Calculated properties

Compound & Space group & System & Method & Result & measured \\
\hline
hexagonal Al1 Ga3 Se4 & P6$_3$mc & $\mathrm{V_{Se}}^{0}$ center, μ_Se at the Se-rich limit & r²SCAN+D4 & ΔE$_f$ 3.2 eV & - \\
tetragonal Co4 Ge7 U3 & I4/mmm & - & DFT-r2SCAN & atomic volume 17 Å³ per atom & - \\
orthorhombic dititanium nitride & Cmcm & - & DFT-PBEsol & formation enthalpy -1.3 eV/atom & Ti2N (P42/mnm): formation enthalpy = -397.4 kJ/mol, or -1.373 eV/atom (handbook value quoted as experimental) \\
orthorhombic Cu2 In2 S5 Zn1 & C222$_1$ & (051) slab & DFT-r2SCAN & surface formation energy 0.6 J/m2 & - \\
tetragonal K1 N2 W1 & I$\bar{4}$2d & - & r²SCAN+rVV10 & K$_0$ 58 GPa & - \\
CsCuO & Cmcm & gap: HSE06, wavelength: 589, thickness: 500 & r²SCAN with independent particles and HSE06's gap, at 589 nm & real part of the refractive index at 589 nm (provided the direct gap exceeds the photon energy) 2.01; double refraction at 589 nm (if that is longer than the direct-gap wavelength) 0.429 & - \\
T′-lanthanum copper oxide & I4/mmm & (103) slab & DFT-r2SCAN & surface formation energy 0.9 J/m2 & - \\
Ba3PdAs2 & Pnma & (301) surface & DFT-r2SCAN & surface formation energy 0.5 J/m2 & - \\
Be2GeSiN4 & I-4 & V on Si's site & the study of a defect (r²SCAN, against HSE06's band edges) & energy of formation of the defect with the Fermi energy at the gap centre, in the growth limit that favours it 1.37 eV & - \\
monoclinic Bi1 Cr1 Mg1 O5 & P2$_1$/c & - & DFT-HSE06 & computed smallest direct band-gap energy E$_g$,dir 1.98 eV; computed band gap including spin-orbit coupling 1.91 eV & - \\
monoclinic B10 Ni19 Y3 & C2/m & (100) slab, NSP calculation & DFT-r2SCAN & surface formation energy 2.3 J/m2 & - \\
monoclinic Ba1 Cs2 O7 P2 & P2$_1$/c & - & r²SCAN+rVV10 & density 4.37 g cm⁻³; energy relative to competing phases -8 meV atom⁻¹; E$_{coh}$ 5.33 eV/atom & - \\
hexagonal Ga3 Ta2 Zr3 & P6$_3$/mcm & - & r²SCAN+rVV10 & formation enthalpy -0.6 eV/atom & - \\
tetragonal Mg3 Te4 Zn1 & P$\bar{4}$m2 & - & r²SCAN+rVV10 & computed band gap 2.5 eV & - \\
tetragonal Al3 Cu1 P2 Se2 & P$\bar{4}$m2 & - & DFT-r2SCAN & K$_0$ 81 GPa & - \\
C40 tantalum disilicide & P6$_4$22 & dilute-limit W incorporation & DFT-r2SCAN & heat of solution of tungsten on the tantalum sublattice -0.64 eV; solution energy of W on the Ta site at saturation 0.29 eV; change in supercell volume on replacing one tantalum atom with tungsten -3.2 Å³; binding energy between a vacancy and substitutional tungsten on the tantalum site 0.22 eV & - \\
orthorhombic bismuth(III) selenite & Pnma & - & DFT-HSE06 & computed smallest direct band-gap energy E$_g$,dir 4.73 eV; computed band gap including spin-orbit coupling 4.14 eV & - \\
Ag2ZnSnS4 & I-42m & - & the study of doping limits (r²SCAN, against HSE06's band edges) & n-type pinning energy below the CBM 0.22 eV; E$_F$ − E$_V$ at the p-type doping limit 0.07 eV & - \\
cubic In31 Pd1 Sb32 & P$\bar{4}$3m & - & r²SCAN+rVV10 & formation enthalpy -0.2 eV/atom & - \\
tetragonal Bi3 O1 Sr5 & I4/mcm & - & r²SCAN+rVV10 & largest atomic magnetic moment 0.20 Bohr magnetons; μ_0M_s 0.00 T; ferromagnetic stabilization energy relative to the lowest competing magnetic order -7 meV per magnetic atom & - \\
Pd3Au13 & C2/m & (311) surface, slab: large & RPBE & DFT-RPBE adsorption energy E$_{ads}$ of H 0.00 eV; OOH adsorption energy using the revised PBE functional of Hammer, Hansen and Nørskov 4.305 eV; ΔE(*H) − ΔE(*OOH) (GGA-RPBE) -4.31 eV & - \\
orthorhombic Co2 Ga3 Nd1 & Cmcm & - & DFT-r2SCAN & formation enthalpy -0.4 eV/atom & - \\
orthorhombic magnesium rubidium phosphate & Pnma & - & DFT-HSE06 & computed smallest direct band-gap energy E$_g$,dir 6.00 eV & - \\
monoclinic Mo1 Ru2 & C2/m & (20$\bar{1}$) slab, slab: large & RPBE & H$_2$O adsorption energy using the revised PBE functional of Hammer, Hansen and Nørskov -0.35 eV; NH$_3$ adsorption energy using the revised PBE functional of Hammer, Hansen and Nørskov -0.66 eV; difference in adsorption energies ΔΔE_ads(H$_2$O − NH$_3$) at the RPBE level 0.313 eV & - \\